{"formula": "Ga24RhB7N32", "sg": "P1", "xc": "DFT-HSE06", "atomic volume [Å³/atom]": 10.5}
{"formula": "Lu₂O₂CN₂", "sg": "P3̄m1", "xc": "DFT-r2SCAN", "atomic volume [Å³/atom]": 13.1}
{"formula": "Ti₂GeMoP₆O₂₄", "sg": "R3", "xc": "r2SCAN+U+rVV10", "atomic volume [Å³/atom]": 12.8}
{"formula": "thortveitite-type V₂Cd₂O₇", "xc": "DFT-r2SCAN", "atomic volume [Å³/atom]": 14.1, "observed": "V2Cd2O7 (P-1): volume 12.79 Å³/atom (296 K, diffraction)"}
{"formula": "La2Pt2O7", "sg": "Fd-3m", "xc": "DFT-r2SCAN", "atomic volume [Å³/atom]": 13.3}
{"formula": "Mg3Al2Ge3As8", "sg": "I-43m", "xc": "DFT-PBEsol", "atomic volume [Å³/atom]": 24.4}
{"formula": "chalcopyrite AlCuS₂", "sg": "I4̄2d", "xc": "DFT-HSE06", "atomic volume [Å³/atom]": 18.7, "observed": "volume 18.57 Å³/atom (diffraction)"}
{"formula": "Bi₂OS₂", "sg": "Cmcm", "xc": "r2SCAN+D4", "atomic volume [Å³/atom]": 21.8}
{"formula": "AlWTi₂", "sg": "Fm3̄m", "xc": "DFT-r2SCAN", "atomic volume [Å³/atom]": 15.9}
{"formula": "Fe₃Pb₄O₈Cl", "sg": "P4/mbm", "xc": "r2SCAN+U", "atomic volume [Å³/atom]": 14.8, "observed": "Fe3Pb4O8Cl (P4mm): volume 14.70 Å³/atom (diffraction)"}
{"formula": "Ru₂YGe₂", "sg": "I4/mmm", "xc": "DFT-r2SCAN", "atomic volume [Å³/atom]": 17.6, "observed": "volume 17.56 Å³/atom (diffraction)"}
{"formula": "VGaI₃", "sg": "Cmcm", "xc": "r2SCAN+rVV10", "atomic volume [Å³/atom]": 31.7}
{"formula": "La5Si4", "sg": "Pnma", "xc": "DFT-r2SCAN", "atomic volume [Å³/atom]": 28.3, "observed": "La5Si4 (P41212): volume 27.78 Å³/atom (diffraction)"}
{"formula": "CuSrAs", "sg": "P2₁3", "xc": "DFT-r2SCAN", "atomic volume [Å³/atom]": 23.3}
{"formula": "Ti₆Mg₂₁O₂₆", "sg": "Fm3̄m", "xc": "DFT-r2SCAN", "atomic volume [Å³/atom]": 9.6}
{"formula": "Rb₂Si₂O₅", "sg": "Ibam", "xc": "DFT-r2SCAN", "atomic volume [Å³/atom]": 17.5}
{"formula": "LiGeO₂F", "sg": "Pnma", "xc": "r2SCAN+rVV10", "atomic volume [Å³/atom]": 9.1}
{"formula": "AlHf₆Ge₁₃O₄₂As", "sg": "P1̄", "xc": "DFT-r2SCAN", "atomic volume [Å³/atom]": 13.7}
{"formula": "Zn₃HgSi₁₂P₃", "sg": "P3̄1m", "xc": "r2SCAN+rVV10", "atomic volume [Å³/atom]": 21.6}
{"formula": "CdPt₄KB₂", "sg": "I4̄2m", "xc": "DFT-PBEsol", "atomic volume [Å³/atom]": 19.7}
{"formula": "RaN₂O₆", "sg": "P2₁/m", "case": "spin-restricted", "xc": "r2SCAN+rVV10", "atomic volume [Å³/atom]": 15.4}
{"formula": "Ag₂Ba₄O", "sg": "P2₁/m", "xc": "DFT-r2SCAN", "atomic volume [Å³/atom]": 39.8}
{"formula": "CoW", "sg": "P6₃/mmc", "xc": "DFT-r2SCAN", "atomic volume [Å³/atom]": 12.9}
{"formula": "Sc₃₅GeN₃₂", "sg": "P4mm", "xc": "DFT-r2SCAN", "atomic volume [Å³/atom]": 12.0}